Computed values

At the GGA-PBE level, PtNi₃ [Cmmm] (remark: doubtful: it includes the strain energy of another functional's geometry) shows a ΔEf of 0.0 eV per atom. According to r2SCAN meta-GGA, AgCu [P4/mmm] (+1.5% uniaxial strain parallel to [001]) has a V/N of 14 Å3/atom. At the GGA-PBE level, rutile GeO2 [P42/mnm] (+1.5% uniaxial strain along [110], other dimensions held) (remark: without LO-TO splitting) shows an ω_max(Γ) of 771 1/cm. Experimentally, unstrained GeO2 (rutile, P42/mnm) has a highest zone-centre phonon of 870 cm⁻¹ (single crystal, nonpolarized backscattering Raman). At the rVV10 level, BP [R3m] shows a V/N of 17 Å3/atom. Experimentally, BP (F-43m) has a volume of 11.68 Å³/atom (diffraction). At the RPBE level, CaMg₂Sb₂ [P-3m1] (lattice parameters set to CaMg₂Bi₂ values) (remark: without LO-TO splitting) shows an ω_max(Γ) of 225 1/cm. According to GGA-PBEsol, Lu [P6₃/mmc] (under biaxial strain of +2% in the (0001) plane) has a V/N of 28 Å3/atom. Experimentally, unstrained Lu (P63/mmc) has a volume of 29.69 Å³/atom (diffraction). At the GGA-PBEsol level, InAl₄N₅ [R-3m] (-2.25% equibiaxial strain in (0001), other strain components zero) shows a nearest-neighbor distance averaged over all atoms of 2.035 Å, a smallest first-neighbour distance of indium of 2.229 Å and a distance from indium to the furthest atom in its first coordination sphere of 2.229 Å. According to DFT-LDA, InGa3TeSe3 [P3m1] (+3% biaxial strain in the (0001) plane) (remark: doubtful: the gap is so narrow that the bands may be crossed or inverted) has a calculated energy band gap of 0.1 eV.